Calculated properties

Within BLYP, HfZrNb2O8 [P2/m] (remark: doubtful: it includes the strain energy of another functional's geometry) is found to have an energy of formation of -3.00 eV per atom.
Within GGA-PBE, orthorhombic S₄SnZr [Cmmm] (remark: doubtful: it includes the strain energy of another functional's geometry) is found to have an energy of formation of -0.82 eV per atom.
Within PBE+U, BaBi2Co2O7 [C2] is found to have a largest spin moment on one atom of 2.950 μB.
monoclinic O₅SnW [Pm] was studied in LDA (remark: doubtful), where its hole mass (harmonic mean over directions) equals 2.148 m_e.
Within PW91, wurtzite SiGe [P63mc] (-4.5% uniaxial strain along [11-20]) (remark: without LO-TO splitting) is found to have a top optical phonon of 411 cm⁻¹. As measured, Si0.5Ge0.5 (diamond-type random alloy, Fd-3m) has a highest zone-centre phonon of 490 cm⁻¹ (film, 300 K, Raman scattering).
KNaAl2Te4 [I422] (-1.5% uniaxial strain along [001]) was studied in PET-OMAD-S (machine-learned potential) (remark: without LO-TO splitting), where its top optical phonon equals 335 cm⁻¹.
Within GGA-PBE, cubic AuBr₆Cs₂Tl [Fm3̄m] (on the lattice of Cs2TlBiBr6) is found to have a mean distance to the nearest neighbour of 3.112 Å and a mean distance from the Au site to its 6 nearest neighbours of 2.751 Å.
Within PW91, trigonal Be₂Hg₃S₈Zn₃ [P3m1] (remark: doubtful: the gap is so narrow that the bands may be inverted) is found to have a hole mass (harmonic mean over directions) of 0.376 m_e.
Within MACE-MPA-0+D3(BJ) (machine-learned potential), InGa2AsSb2 [Cm] (remark: without LO-TO splitting) is found to have a top optical phonon of 234 cm⁻¹.
CaHf2O5 [Cmcm] (on the lattice of CaTi2O5) was studied in r²SCAN, where its calculated smallest direct gap equals 5.067 eV.
Within GW (G0W0@PBEsol), InSc3O6 [Pm] is found to have a calculated band gap of 4.17 eV.
Within GGA-PBEsol, CaCuGaP2 [I-4m2] is found to have a density of 4.437 g/cm³, a mean distance to the nearest neighbour of 2.562 Å, a lattice constant a of 3.754 Å, a lattice constant c of 12.49 Å and a mean distance from the Ca site to its 8 nearest neighbours of 3.090 Å.